First-principles data

A film, in (110) orientation, of GaAlN2 (thickness ≈ 8 Å, indexed as {100} in the underlying cubic cell) was studied in DFT (LDA), where its ionization potential (IP) equals 4.63 eV. Within DFT-r2SCAN, the (110) surface of rutile GeO2 (P42/mnm) (9.5 Å film) (remark: doubtful: it includes the strain energy of another functional's geometry) is found to have a surface energy γ of 1.23 J/m2. Within DFT-PBEsol, a neutral Zn vacancy in MgZnO2 (P3m1, no. 156) (-4.5% biaxial strain in the (0001) plane, 36-atom supercell) is found to have an avg. 1NN radial relaxation around the defect (+ outward, − inward) of 0.179 Å and a max. displacement of host atoms of 0.369 Å. InGa2P2As (Cm) was studied in DFT (LDA), where its calculated min. direct gap equals 0.660 eV. The (0 1 0) face of Ag2PdO2 (Immm, no. 71) (film thickness 9.1 Å) was studied in DFT-r2SCAN, where its mean distance to the closest neighbouring atom equals 2.143 Å, its slab thickness between the outermost nuclei equals 6.917 Å and its smallest interatomic separation equals 2.037 Å. Within DFT (LDA), a neutral As vacancy (site 1 of 2) in In5As2Sb3 (Cm, no. 8) (30-atom cell, chemical potentials of the pure elements) (remark: doubtful: it includes the strain energy of another functional's geometry) is found to have an energy of formation of 2.41 eV. Within PBE+D3(BJ), a two-dimensional (2D) nanosheet of tungsten(IV) sulfide (P63/mmc, no. 194) (5L) is found to have a cleavage energy Ecl of 0.58 J/m2. The (1 0 1) face of CuAl2-type chromium diantimonide (film thickness 6.5 Å) was studied in DFT-PBE, where its surface energy γ equals 0.59 J/m2. The (010) surface of orthorhombic PtSi (Pnma) (5.4 Å film) was studied in DFT-r2SCAN, where its N(E) within ~0.2 eV of EF equals 0.357 states/eV per atom. As measured, WTe2 (1T') has a band gap of 0.06 eV (monolayer, film, epitaxial, approximate, spin-orbit gap, STS and ARPES). A two-dimensional (2D) nanosheet of 2H-tungsten(IV) telluride (P63/mmc, no. 194) (2L) was studied in DFT (LDA), where its calculated band gap equals 0.97 eV. Within SevenNet-l3i5 (machine-learned potential), a neutral O vacancy (next to 3 Al) in GaAlO3 (Cm, no. 8) (30-atom cell, chemical potentials of the pure elements) is found to have an energy of formation of 7.00 eV. In experiments on bulk GaSe (2H epsilon layered hexagonal, P-6m2), the smallest direct gap is 2.02 eV (300 K, optical absorption). Within revPBE+D3(BJ), a two-dimensional (2D) nanosheet of 2H ε-gallium monoselenide (4L) is found to have a calculated min. direct gap of 1.178 eV.